Simulation summary

Mn2OsSn (F-43m)
functional: PET-OMat-S (machine-learned potential)
softest optical mode frequency at q = 0 (negative if unstable): 148.3 cm^-1

CoSiN2 (P63/mmc)
functional: vdW-DF2
bulk modulus B: 168 GPa

CsZnP (P-6m2, #187)
functional: MACE-MPA-0+D3(BJ) (machine-learned potential)
cell volume per atom: 28.2 Å^3/atom

CoAg2SnSe4 (I-4, #82)
functional: LDA
remark: not the ground state
DOS near E_F (about ±0.2 eV): 0.531 states/eV per atom
spin polarization near the Fermi level: -41.34 %
maximum spin magnetic moment on a single atom: 1.787 μB

Rb2YSbTe4 (P2/m, #10)
functional: HSE06
calculated energy gap: 1.71 eV

PbSi7 (R3, #146)
functional: PBEsol
DOS near E_F (about ±0.2 eV): 0.175 states/eV per atom
Voigt–Reuss–Hill shear modulus: 48.84 GPa
Young's modulus (Voigt–Reuss–Hill average): 119.3 GPa
single-crystal elastic constant C11: 131.9 GPa
single-crystal elastic constant C12: 38.01 GPa
single-crystal elastic constant C13: 41.24 GPa

Ba2SrLa3Ca6 (I4mm, #107)
functional: r²SCAN
cell volume per atom: 46.0 Å^3/atom

CdZn3Se4 (P-4m2), -0.75% biaxial strain in the (110) plane
functional: DD-r2SCANH
calculated E_g^dir: 2.365 eV
measured: CdZn3Se4 (alloy, F-43m): band gap = 2.46 eV (film, 15 K, photoluminescence)